Calculated properties

BEEF-vdW run on NiPRu in F-43m finished: atomic volume = 13.1 Å3/atom
r2SCAN meta-GGA run on AuIn2IrMg4 in P-6m2 finished: atomic volume = 20.0 Å3/atom
PET-OMAD-S+D3(BJ) (machine-learned potential) run on cadmium telluride, (110) biaxial strain, ε = -2% finished: atomic volume = 32.3 Å3/atom; vs experiment: unstrained CdTe (F-43m): volume 34.01 Å³/atom (diffraction)
AM05 run on Nb3Ta4 in P6/mmm, (0001) biaxial strain, ε = -2.4% finished: atomic volume = 17.6 Å3/atom
HSE06 hybrid DFT run on LuInSe2 in R3m, -0.5% biaxial strain in the (0001) plane finished: atomic volume = 27.7 Å3/atom
PET-OMat-S (machine-learned potential) run on GaAl3Sb4 in P-4m2 finished: atomic volume = 30.2 Å3/atom
PET-OMat-S (machine-learned potential) run on scandium(III) sulfide in P2_1/m finished: atomic volume = 22.1 Å3/atom
MS1 run on Si2CSn in Fmm2 finished: atomic volume = 18.7 Å3/atom
DFT-LDA run on Ti2TaBi in P4/mmm finished: atomic volume = 17.8 Å3/atom
r2SCAN+D3(BJ)-ATM run on NbWSbP in Imm2 finished: atomic volume = 17.7 Å3/atom
r2SCAN meta-GGA run on AuGaLa in Imm2 finished: atomic volume = 23.2 Å3/atom
r2SCAN meta-GGA run on PbV5 in Cmmm finished: atomic volume = 14.8 Å3/atom